Computed values

CaGeO3 perovskite in Pnma by r2SCAN → E$_{f}$ -2.5 eV/atom; vs observed: CaGeO3 (P-1): formation enthalpy -1280 kJ/mol, or -2.66 eV/atom (298 K, thermochemical tables)
rhombohedral Re$_{4}$Ta$_{2}$TiW$_{3}$ in R-3m by r2SCAN → E$_{f}$ -0.3 eV/atom
Bi31CmO16Se32 in P4mm by r2SCAN+rVV10 → E$_{f}$ -0.8 eV/atom
orthorhombic As$_{5}$Mg$_{2}$Sn$_{2}$Tl in C222$_{1}$ by r2SCAN+rVV10 → E$_{f}$ -0.3 eV/atom